Calculated properties

1. MgZn2O3 (I-4m2), neutral Zn vacancy, 30-atom cell: LDA theoretical widest DOS gap near the Fermi level EF 1.690 eV, theoretical energy gap between occupied and unoccupied states 0.000 eV [expt.: MgZn2O3 (alloy, P63mc): band gap = 3.99 eV (film, optical transmission)]